crystal & symmetry & case & method & result & experimental value \\
\hline
Rb2ThAu2S4 & C2/m, no. 12 & - & HSEsol & theoretical minimum direct energy gap 1.672 eV & - \\
La2Ni2GaAs & P-6m2, no. 187 & - & HSEsol & volume 20 Å³ per atom & - \\
ordered NaBr0.25Cl0.75 & Amm2, no. 38 & - & DFT-PBEsol & max. Γ phonon freq. (computed cell) 208.9 cm-1 & - \\
3R-MoTe2 & R3m & -1.5% biaxial strain in the (0001) plane & DFT (LDA) & volume 24 Å³ per atom & unstrained MoTe2 (P63/mmc): volume 24.96 Å³/atom (diffraction) \\